Simulation summary

## orthorhombic zinc silicon nitride
mBJ results
calculated Eg^dir: 4.779 eV

## tetragonal CdHgTe2 (space group P-4m2)
HSE06 results
calculated Eg^dir: 0.733 eV

## Ba2BiNbO6 (space group I4/m), on the lattice of Ba2TlNbO6
LAK results
calculated Eg^dir: 2.509 eV
experimental value: Ba2BiNbO6 (double perovskite, R-3): smallest direct gap = 3.24 eV (film, UV-vis transmission and reflection)

## monoclinic Al2GaSc3N6 (space group Cm), +1.6% uniaxial strain along [001], other dimensions held
r2SCAN results
calculated Eg^dir: 3.140 eV

## orthorhombic MgPbSe2 (space group Amm2), on the lattice of PbCdSe2
GW (G0W0 from r2SCAN) results
calculated Eg^dir: 1.717 eV

## In3AlP3As (space group Amm2)
sX-LDA results
calculated Eg^dir: 0.988 eV

## orthorhombic AlCsS2 (space group Immm), at 8 GPa
TPSS results
calculated Eg^dir: 3.540 eV

## orthorhombic HHgOF (space group Pmn21), on the lattice of HCdOF
QSGW results
calculated Eg^dir: 3.168 eV

## Ge2ZnO2Cl2 (space group C2/m)
DD-r2SCANH results
calculated Eg^dir: 4.242 eV

## monoclinic C5H4F2OS2 (space group C2/c), +1.5% biaxial strain in the (100) plane, other dimensions held
rVV10 results
calculated Eg^dir: 3.104 eV

## C8H10 (space group P21/c), at 4 GPa
DSH results
calculated Eg^dir: 6.325 eV

## rhombohedral C4Si (space group R3m), -2.4% uniaxial strain along [0001]
HSE06 results
calculated Eg^dir: 4.547 eV

## monoclinic Al4InAsPSb3 (space group Cm)
HSE06 results
calculated Eg^dir: 1.492 eV

## K3BAs2 (space group C2/c)
HSE06 results
calculated Eg^dir: 2.408 eV
harmonic average of the effective mass of holes over crystal directions: 0.933 m0

## rhombohedral BiBa2Br (space group R-3m), -3% biaxial strain in the (0001) plane, other dimensions held
DD-RSH-CAM results
calculated Eg^dir: 1.454 eV

## monoclinic C2N2O6S2 (space group C2/c), at 1.5 GPa
LDA results
calculated Eg^dir: 3.677 eV